Computed values

PBE+D3(BJ) run on tetragonal In3Sb2P [I-4m2] finished: mean atomic volume = 32 Å³ per atom
r²SCAN run on trigonal BaSr2Sn3O9 [P-3m1] finished: mean atomic volume = 14 Å³ per atom
PET-MAD-S 1.6 (machine-learned potential) run on orthorhombic Cd3F2Br2Cl2 [Fmmm] finished: mean atomic volume = 29 Å³ per atom
PBEsol run on cubic CsRbSnI6 [F-43m] finished: mean atomic volume = 42 Å³ per atom
MACE-MPA-0+D3(BJ) (machine-learned potential) run on orthorhombic ordered In0.75Ga0.25As0.5P0.5 [Amm2] finished: mean atomic volume = 26 Å³ per atom
PET-OMat-S (machine-learned potential) run on C54 titanium digermanide [Fddd] finished: mean atomic volume = 16 Å³ per atom; vs observed: volume = 15.97 Å³/atom (diffraction)
LDA+U run on tetragonal ordered SnZr0.5Ti0.5O3 [P4mm] finished: mean atomic volume = 13 Å³ per atom
rigid-ion Morse (force field) run on thortveitite (Sc2Si2O7) [C2/m] finished: mean atomic volume = 12 Å³ per atom; vs observed: volume = 11.47 Å³/atom (diffraction)
PBEsol run on tetragonal CoAu [P4/mmm] finished: mean atomic volume = 14 Å³ per atom
PBE run on trigonal AlBN2 [P3m1] finished: mean atomic volume = 8 Å³ per atom
r²SCAN run on orthorhombic K2PbPBr [Cmmm] (remark: doubtful: the k-mesh, or the interpolation on it, may be too coarse) finished: mean atomic volume = 35 Å³ per atom
SevenNet-l3i5 (machine-learned potential) run on B2 MgAu [Pm-3m] finished: mean atomic volume = 18 Å³ per atom; vs observed: volume = 17.48 Å³/atom (diffraction)